First-principles data

r2SCAN+rVV10 gives CaF6Pd in No. 166 a D_calc of 4.52 g/cm³, an energy relative to the most stable decomposition products of 32 meV per atom and a cohesive energy of the solid of 4.02 eV per atom. In experiments on CaF6Pd (LiSbF6 type, R-3), the density is 3.81 g/cm³ (X-ray). rev-vdW-DF2 predicts that ordered ThSe0.5S1.5 in No. 11 has an E_f of -2.1 eV per atom. r2SCAN gives Al3B2P5O20 in C2 a D_calc of 2.47 g/cm³, an energy relative to the most stable decomposition products of 13 meV per atom and a cohesive energy of the solid of 5.93 eV per atom. r2SCAN gives CuCoTiO4 in Imma a volume per atom of 11 Å3/atom. HSE06 predicts that CsBrCl2 in Pa-3 has a calculated minimum vertical gap between the valence and conduction bands of 4.03 eV. r2SCAN gives gadolinium aluminate perovskite in No. 62 a calculated minimum vertical gap between the valence and conduction bands of 4.86 eV. In experiments on it, the optical gap is 7.08 eV (host exciton energy). r2SCAN+rVV10 predicts that Se4Sn2Th in No. 122 has an E_f of -1.0 eV per atom. r2SCAN predicts that MoNa3O5Sc in No. 12 has a D_calc of 4.17 g/cm³, an energy relative to the most stable decomposition products of 53 meV per atom and a cohesive energy of the solid of 5.11 eV per atom. a study of an altermagnet's splitting in HSE06 (with r2SCAN's k-mesh correction) predicts that F12Fe2Li3Mn in No. 109 (remark: from a coarse k-mesh) has an average altermagnetic splitting ⟨ΔE⟩ from HSE06 of 0.185 eV. r2SCAN predicts that Pb2Rh in No. 140 has a D_calc of 12.92 g/cm³, an energy relative to the most stable decomposition products of 9 meV per atom, a cohesive energy of the solid of 3.80 eV per atom and a DOS at EF of 0.49 per eV per atom. r2SCAN predicts that CeCl6Cs2In in No. 225 has an E_f of -2.2 eV per atom. r2SCAN gives Al2F2O4Si in No. 8 a volume per atom of 10 Å3/atom. Measurements on Al2F2O4Si (Pnma) find a volume of 9.60 Å³/atom (diffraction).